Computed values

Sb<sub>2</sub>Se<sub>2</sub>Te in R-3m, no. 166, -3% uniaxial strain along [11-20]; HSE06+D3(BJ); computed smallest direct gap: 0.405 eV; elastic strain energy: 5.653 meV atom⁻¹; axial stress under uniaxial loading (tensile positive): -2.260 GPa
IBr in Cmcm, no. 63; optB86b-vdW (remark: doubtful: it relaxed to a cell whose proportions differ from the given one's by over 8%); computed smallest direct gap: 1.288 eV
AlBNP in P3m1, no. 156, -2% uniaxial strain along [1-100]; HSE06; computed smallest direct gap: 2.172 eV
barium gold arsenide (Ba<sub>2</sub>AuAs) in Fm-3m, no. 225, on the lattice of Ba2AuSb; HSE06; computed smallest direct gap: 1.289 eV
Ga<sub>3</sub>Al<sub>3</sub>P<sub>4</sub>As<sub>2</sub> in P3m1, no. 156; SCAN; computed smallest direct gap: 1.671 eV
rock-salt GaN in Fm-3m; r2SCAN; computed smallest direct gap: 3.336 eV [measured: GaN (wurtzite, P63mc): band gap = 3.51 eV (2 K)]
Al2BPAs2 in P3m1, at 12 GPa; HSE06; computed smallest direct gap: 1.429 eV
CdZn2SeTe2 in P2; HSE06; computed smallest direct gap: 1.167 eV
VAg<sub>2</sub>PO<sub>6</sub> in C2/m, no. 12, -1% biaxial strain in the (010) plane; GLLB-SC; computed smallest direct gap: 3.187 eV
ordered Mg<sub>0.25</sub>Hg<sub>0.75</sub>Se<sub>0.5</sub>Te<sub>0.5</sub> in Cmm2, no. 35; r2SCAN; computed smallest direct gap: 0.260 eV
GaZnSbTe in R3m, no. 160; HSE06; computed smallest direct gap: 1.235 eV
Zr<sub>2</sub>CaSO<sub>8</sub> in Cmmm, no. 65; MS-B86bl; computed smallest direct gap: 2.354 eV
InAl2P3 in P3m1, +0.5% biaxial strain in the (0001) plane; HSE06; computed smallest direct gap: 2.749 eV
Zn4SSeTe2 in P-42m; evGW@r²SCAN; computed smallest direct gap: 2.290 eV
Sn<sub>3</sub>H<sub>12</sub>GaN in R3m, no. 160; PBEsol+D3(BJ); computed smallest direct gap: 3.658 eV
AgBS2 in I-42d, -3% biaxial strain in the (001) plane, other dimensions held; r2SCAN; computed smallest direct gap: 2.337 eV